crystal; symmetry; system; experiment; theory; average volume per atom [Å3/atom]
Ca2Cd3Si; R-3m; -; -; PET-OMAD-S (machine-learned potential); 22.6
In3GaN4; P3m1; -; -; DFT (LDA); 14.0
TaSiCSn; Pmm2; -0.5% uniaxial strain along [001]; -; DFT-PBE; 17.0
Hf2Mo2C3; R3m; under biaxial strain of +3% in the (11-20) plane; -; DFT-PBE; 13.3
In6N3P2As; P3m1; -; -; DFT-r2SCAN; 20.7
YH3; Fm-3m; under biaxial strain of -2.4% in the (001) plane; unstrained YH3 (P-3c1): volume = 9.57 Å³/atom (diffraction); AM05; 8.3
cubic BaF2; -; uniaxially strained by +1.6% along [111]; unstrained BaF2 (Fm-3m): volume = 19.86 Å³/atom (diffraction); PET-OMat-S (machine-learned potential); 20.8
Hf3SnO8; Pmm2; -; -; DFT-PBE; 11.4
NiIn2; P-3m1; -; -; MACE-MPA-0 (machine-learned potential); 20.3
AlTaSe4; P-6m2; -; -; r2SCAN+D3(BJ); 22.1
NaLaTiTaO6; F-43m; -; -; DFT-PBEsol; 12.1
YF3; P-3m1; at 12 GPa; YF3 (Pnma) at ambient pressure: volume = 11.96 Å³/atom (diffraction); DFT (LDA); 12.4
Ga3In2P5; R3m; -; -; DFT (LDA); 21.8
Mg2Cd4S3Te3; P3m1; -; -; DFT-PBEsol; 28.6
beta-Co; -; -; volume = 11.13 Å³/atom (291 K, diffraction); DFT-PBEsol; 10.4
WNb2; Fmmm; -; -; DFT-PBEsol; 16.8